Simulation summary

crystal, space group, case, method, mean atomic volume [Å3/atom], experimental value
AlIn₃AsSb₃, Pmm2, -, HISS+SOC, 31.1, -
Sc₆Cu₄AlIn, I4/mmm, -, r2SCAN+rVV10, 18.1, -
TiMo₂TaSi₄, Pmm2, uniaxially strained by -3% along [010], HISS, 14.5, -
ZrSi₂, Cmcm, -, PET-OMat-S (machine-learned potential), 16.8, volume 16.71 Å³/atom (diffraction)
YSc₂InN₄, P4/mmm, -, MACE-MPA-0 (machine-learned potential), 12.7, -
Sc2GaN3, Immm, -1.2% biaxial strain in the (001) plane, SG4, 10.5, -
CaMgNi4, F-43m, -, DFT (LDA), 13.2, -
NaIn₂I₃, Immm, under biaxial strain of -3% in the (010) plane, MACE-MPA-0 (machine-learned potential), 39.3, -
BaSnF₆, R3̄m, -, DFT-PBEsol, 15.0, -
LiCaP, P6̄2m, -, DFT-PBEsol, 18.9, -
B2 CsH, -, -, SevenNet-l3i5+D3(BJ) (machine-learned potential), 27.6, CsH (Fm-3m): volume 32.40 Å³/atom (diffraction)
NaAgS, P6₃/mmc, -, PET-OMAD-S (machine-learned potential), 20.0, -
YRhAu2, P4/mmm, -, optB86b-vdW, 18.0, -
YCu₅As, P4/mmm, -, MACE-MPA-0 (machine-learned potential), 16.3, -
YMoPb, P4/nmm, -, r2SCAN+rVV10, 22.9, -
InTe, Cm, -, vdW-DF-C09, 35.4, InTe (Fm-3m): volume 29.22 Å³/atom (diffraction)
B2 PdAl, Pm3̄m, -, DFT (r2SCAN), 14.2, -
La₃RhZn₂, P4/mmm, -, SG4, 24.1, -
Ag₂ZnPbSe₄, I4̄, -, DFT-PBEsol, 26.4, -
Cs₂GeCl₅Br, I4mm, -, hybrid DFT (HSE06), 33.1, -
RhPd, R3̄m, -, vdW-DF2, 16.1, -
TiNb2Si2C5, P3m1, -, HSEsol, 12.1, -
YPd₅Te, P4/mmm, -, PET-OMat-S (machine-learned potential), 18.7, -
SiBiS₃, P3̄1m, -, HSE06+D3, 25.0, -
InPt2Te3, P-3m1, -, DFT-PBEsol, 23.6, -
Lu₂TaNbSe₈, C2, -, DFT-PBEsol, 23.2, -
BaSbAs, P2₁/m, -, DFT-PBEsol, 31.1, -
SrMg₆In₂, P4/mmm, -, vdW-DF3-opt2, 25.6, -
CdIn₂GeSb₄, I4̄2m, -, DFT (r2SCAN), 33.4, -
La₂SH₄, R3̄m, -, PET-OMat-S+D3(BJ) (machine-learned potential), 14.2, -
Sc₂Se₃, R3̄c, -, hybrid DFT (HSE06), 24.2, -
TaCr2C2N, Amm2, -, hybrid DFT (HSE06), 9.0, -